Calculated properties

According to HSE12, Zr substituting for Sr in Sr2Pt2Sn (P-1) (site fraction 1/12) has a D(E) averaged from about 0.4 eV below to about 0.4 eV above EF of 0.407 states/eV per atom. At the PBEsol level, V5Mo7 (C2/m) shows a D(E) averaged from about 0.4 eV below to about 0.4 eV above EF of 0.682 states/eV per atom, a G_Hill of 95.84 GPa, a Young's modulus (Voigt–Reuss–Hill average) of 254.7 GPa, a Poisson's ratio (Voigt–Reuss–Hill average) of 0.329, a speed of sound (longitudinal, polycrystalline) of 6.469 km/s and a transverse acoustic velocity vT in polycrystalline form of 3.266 km/s. At the LDA level, chalcopyrite cadmium germanium diphosphide (I-42d) shows an atomic volume of 21.7 Å3/atom. Experiment gives it a volume of 22.15 Å³/atom (diffraction). At the PBEsol level, FeRhCu2(100) surface (I-4m2) (thickness t = 5.5 Å) shows a total magnetic moment per atom of 0.98 μB per atom. At the LDA level, the (110) surface of MoNi2Zn (P4/mmm) (9.3 Å film) shows a work function φ of 4.81 eV. At the r2SCAN level, the (11-20) surface of TaMo2C (P63/mmc) (7.5 Å film) shows a work function φ of 3.88 eV. According to MGGAC, TiAuAl(110) surface (I4mm) (thickness t = 4.1 Å) has a D(E) averaged from about 0.2 eV below to about 0.2 eV above EF of 1.262 states/eV per atom. According to HSE06, neutral He in an interstitial position in RuCoPbO6 (P312) (pure-element reservoirs, 27-atom supercell) (remark: doubtful: it includes the strain energy of another functional's geometry) has a defect formation energy of 1.00 eV. According to LDA, Ga3Al2P4Sb (Imm2) (remark: doubtful: it includes the strain energy of another functional's geometry) has an E_f of -0.39 eV per atom. At the PBEsol level, Sc5Co4Ga(110) surface (P4/mmm) (thickness t = 4.4 Å) shows a D(E) averaged from about 0.2 eV below to about 0.2 eV above EF of 0.981 states/eV per atom and a maximum site-projected spin moment of 0.000 μ_B. According to SCAN+rVV10, RbAg2Cl3(100) surface (Immm) (thickness t = 8.5 Å) (remark: doubtful: it includes the strain energy of another functional's geometry) has a surface energy per unit area of 0.35 J/m². At the HSE06 level, a neutral Sb vacancy (5-fold site) in a sheet of BiSb2GaSe6 (supercell size: 20 atoms) (remark: doubtful) shows a valence band maximum below the vacuum level of 6.02 eV. At the PBEsol level, Li4SiGeS6 (Cm) shows a bulk modulus B0 of 40 GPa. According to PBEsol+DMFT, Sn substituting for Mn (4-fold site) in cubic quadruple perovskite LaMn7O12 (site fraction 1/14) has a largest long-lived d-shell local moment in the paramagnetic state of 3.973 μ_B and a maximum instantaneous local moment of a d shell of 4.093 μ_B. At the r2SCAN level, a neutral Pd-on-Se antisite defect in Pd3Se2 (R32) (supercell size: 45 atoms) shows a D(E) averaged from about 0.4 eV below to about 0.4 eV above EF of 0.492 states/eV per atom. At the M05-2X level, a neutral Se vacancy (site 4 of 6) in Ag3In2GaSe6 (C2) (supercell size: 24 atoms) shows a calculated maximum bandgap in the neighbourhood of the Fermi energy of 3.992 eV and a calculated HOMO-LUMO gap of 3.992 eV. At the PBEsol level, a neutral Te-on-Se antisite defect in Pb2CdSe2Te (Immm) (pure-element reservoirs, 30-atom supercell) shows a defect formation energy of 0.39 eV. According to HSE03, Mg3Ru2PtSn3(10-10) surface (P-62m) (thickness t = 19.4 Å) has a calculated Eg of 0.00 eV. At the r2SCAN level, Se substituting for As (site 3 of 4) in InAl4PAs4 (R3m) (site fraction 1/16) shows an energy of substitution of 0.59 eV. At the N12-SX level, Cu2SnS2Se(110) surface (Cmc2_1) (thickness t = 17.3 Å) shows a calculated Eg of 0.62 eV. At the revPBE0 level, Mg2TeO5 (C2/c) shows a calculated maximum bandgap in the neighbourhood of the Fermi energy of 5.367 eV and a calculated HOMO-LUMO gap of 5.367 eV. According to r2SCAN+SOC, Ti2Ru4PtAl3 (R3m) has a D(E) averaged from about 0.4 eV below to about 0.4 eV above EF of 0.344 states/eV per atom. According to HSE06, In2Ga2STe3 (R3m) has a calculated Eg of 0.00 eV. At the LDA level, IrNi(001) surface (I4_1/amd) (thickness t = 11.2 Å) shows a calculated Eg of 0.00 eV.